{"formula": "cubic Na3LiCl4", "sg": "P-43m, #215", "xc": "PBE", "theoretical E_g [eV]": 5.05}
{"formula": "tetragonal Co2Cu", "sg": "I4/mmm, #139", "xc": "WC", "net magnetic moment μ [μB per atom]": 1.05}
{"formula": "monoclinic Pt2Bi3P", "sg": "P2_1, #4", "xc": "revTPSS", "D(E) averaged from about 0.4 eV below to about 0.4 eV above E_F [states/eV per atom]": 0.352}
{"formula": "hexagonal CsBa2PCl2", "sg": "P-6m2, #187", "xc": "LDA", "remark": "without LO-TO splitting", "top zone-centre optical mode [cm-1]": 250}
{"formula": "tetragonal Na4CdTl3", "sg": "P-4m2, #115", "xc": "PBEsol", "D(E) averaged from about 0.2 eV below to about 0.2 eV above E_F [states/eV per atom]": 0.276}
{"formula": "monoclinic SrZrNi4P4", "sg": "C2/m, #12", "case": "-1.5% biaxial (100) strain at constant perpendicular cell length", "xc": "PBEsol", "mean nearest-neighbour distance [Å]": 2.328, "shortest bond length from Sr to its first coordination sphere [Å]": 2.925, "d_max from Sr to its first coordination shell [Å]": 3.034}
{"formula": "As3Se2S", "sg": "P-3m1", "xc": "LDA", "formation energy per atom [eV/atom]": 0.03}
{"formula": "HfTiSi2O8", "sg": "I-4m2", "xc": "HSE06", "theoretical smallest valence-to-conduction band gap at the same k-point [eV]": 4.185}
{"formula": "cubic ZrPtGe", "sg": "F-43m, #216", "xc": "PBE", "average volume per atom [Å³/atom]": 20.0, "lab value": "ZrPtGe (Pnma): volume 16.91 Å³/atom (295 K, diffraction)"}
{"formula": "CrTaS2Se2", "sg": "P3m1", "case": "+0.75% biaxial strain in the (0001) plane", "xc": "rev-vdW-DF2", "theoretical E_g [eV]": 0.00}
{"formula": "O3-sodium chromite", "sg": "R-3m, #166", "case": "uniaxial [1-100] strain of -3%, laterally clamped", "xc": "PBE", "remark": "not the ground state", "theoretical E_g [eV]": 1.19}
{"formula": "rhombohedral CaCNSb", "sg": "R3m, #160", "xc": "MACE-MPA-0 (machine-learned potential)", "formation energy per atom [eV/atom]": -0.26}
{"formula": "In3AlNAs3", "sg": "P3m1", "xc": "PBEsol", "lowest zone-center optical phonon frequency (negative if imaginary) [cm-1]": 29.90}
{"formula": "trigonal TiS2 (titanium disulfide)", "sg": "P-3m1, #164", "case": "+1% biaxial strain parallel to (0001)", "xc": "LDA", "remark": "doubtful", "D(E) averaged from about 0.2 eV below to about 0.2 eV above E_F [states/eV per atom]": 0.191}
{"formula": "tetragonal Ni5Pd3", "sg": "I4/mmm, #139", "case": "-1% biaxial strain parallel to (001)", "xc": "PBEsol", "D(E) averaged from about 0.2 eV below to about 0.2 eV above E_F [states/eV per atom]": 1.678, "spin polarization near the Fermi level [%]": -78.44, "max. atomic spin moment m_s [μB]": 0.815}
{"formula": "AuCdSn2", "sg": "P-3m1", "case": "-3% biaxial strain in the (10-10) plane", "xc": "r2SCAN", "D(E) averaged from about 0.2 eV below to about 0.2 eV above E_F [states/eV per atom]": 0.328}
{"formula": "orthorhombic TaW3N4", "sg": "Amm2, #38", "case": "-1% biaxial strain parallel to (001)", "xc": "PBE", "a [Å]": 2.865, "unit cell dimension b [Å]": 5.745, "cell parameter along the c axis [Å]": 10.09, "mass density [g/cm^3]": 15.77, "mean nearest-neighbour distance [Å]": 2.195, "shortest bond length from N to its first coordination sphere [Å]": 2.188}
{"formula": "hexagonal Hf3C2", "sg": "P6_3/mmc, #194", "case": "pressure: 1.5 GPa", "xc": "PBEsol", "D(E) averaged from about 0.2 eV below to about 0.2 eV above E_F [states/eV per atom]": 0.262}
{"formula": "cubic MnPtAgSn", "sg": "F-43m, #216", "xc": "PBE", "D(E) averaged from about 0.2 eV below to about 0.2 eV above E_F [states/eV per atom]": 0.360, "mean Fermi speed [10⁵ m/s]": 6.513, "spin polarization near the Fermi level [%]": -6.33, "max. atomic spin moment m_s [μB]": 4.180}
{"formula": "InGaAl2P4", "sg": "Pm", "case": "+1.5% uniaxial strain along [010]", "xc": "PET-MAD-S 1.6 (machine-learned potential)", "average volume per atom [Å³/atom]": 21.8}
{"formula": "B3 aluminum phosphide", "case": "-3% biaxial strain parallel to (110)", "xc": "PET-OMat-S (machine-learned potential)", "remark": "without LO-TO splitting", "top zone-centre optical mode [cm-1]": 453, "lab value": "unstrained AlP (F-43m): zone-centre TO phonon 54.6 meV, or 440 cm⁻¹ (300 K)"}
{"formula": "trigonal Si2GeSn", "sg": "P3m1, #156", "xc": "PBE", "D(E) averaged from about 0.2 eV below to about 0.2 eV above E_F [states/eV per atom]": 0.029}
{"formula": "Ge3Si", "sg": "P-4m2", "case": "+3% shear strain between [100] and [001]", "xc": "TPSS", "remark": "doubtful: the gap is so narrow that the bands may be crossed or inverted", "theoretical smallest valence-to-conduction band gap at the same k-point [eV]": 0.469}
{"formula": "orthorhombic GaAl7", "sg": "Cmmm, #65", "case": "uniaxial [010] strain of -3%", "xc": "MACE-MPA-0 (machine-learned potential)", "average volume per atom [Å³/atom]": 16.5}